DFT results

calcium tantalum niobium oxide (CaTaNbO<sub>6</sub>) (F-43m) / MACE-MPA-0+D3(BJ) (machine-learned potential) / cell volume per atom: 14 Å^3/atom
ReSTe (F-43m) / PET-OMat-S (machine-learned potential) / cell volume per atom: 22 Å^3/atom [expt.: volume = 21.11 Å³/atom (296 K, diffraction)]
CsLiMoO4 (F-43m) / SevenNet-l3i5 (machine-learned potential) (remark: without LO-TO splitting) / highest Γ-point phonon frequency: 905 cm^-1 [expt.: highest zone-centre phonon = 925 cm⁻¹ (single crystal, stimulated Raman scattering)]
SnGe<sub>2</sub>SeTe<sub>2</sub> (P3m1), (0001) plane strained biaxially by +0.75% / PET-OMAD-S (machine-learned potential) / E<sub>strain</sub>: 0.566 meV/atom / average in-plane stress (tensile positive): 0.481 GPa
lead hafnium zirconium oxide (Pb<sub>2</sub>HfZrO<sub>6</sub>) (P4mm), (110) plane strained biaxially by +1.6% / r2SCAN meta-GGA / theoretical E<sub>g</sub>^dir: 2.890 eV
Pb2NCl (P-4m2) / PET-OMat-S (machine-learned potential) / lowest zone-center optical phonon frequency (negative if imaginary): -52.07 cm^-1
barium lead hafnium oxide (BaPbHf<sub>2</sub>O<sub>6</sub>) (P4/mmm) / HSEsol / theoretical bandgap energy: 4.6 eV
zinc-blende SiSn / DFT (PBEsol) / hole effective mass (harmonic mean over directions): 0.085 m₀ / G<sub>H</sub>: 38.35 GPa / E<sub>Hill</sub>: 95.31 GPa / elastic stiffness constant C<sub>11</sub>: 98.37 GPa / elastic stiffness constant C<sub>12</sub>: 43.38 GPa
gallium nitride (GaN), pressure: 8 GPa / DFT (PBEsol) / lowest zone-center optical phonon frequency (negative if imaginary): 134.2 cm^-1 / average high-frequency dielectric constant: 5.634 / directionally averaged long-wavelength refractive index: 2.374 / optical anisotropy Δn (n<sub>e</sub> − n<sub>o</sub>): 0.038 [expt.: GaN (hexagonal, P63mc) at ambient pressure: refractive index = 2.4; GaN (wurtzite, P63mc) at ambient pressure: electronic permittivity = 5.35 (high-frequency)]
high quartz (SiO<sub>2</sub>) / r2SCAN meta-GGA / energy relative to the P3221 phase: 13.07 meV/atom
niobium molybdenum selenide (NbMoSe<sub>4</sub>) (P-6m2) / rev-vdW-DF2 / cell volume per atom: 21 Å^3/atom
strontianite (SrCO<sub>3</sub>) (Pnma) / DFT (PBEsol) (remark: without LO-TO splitting) / highest Γ-point phonon frequency: 1541 cm^-1 [expt.: highest zone-centre phonon = 1546 cm⁻¹ (298 K, Raman spectroscopy)]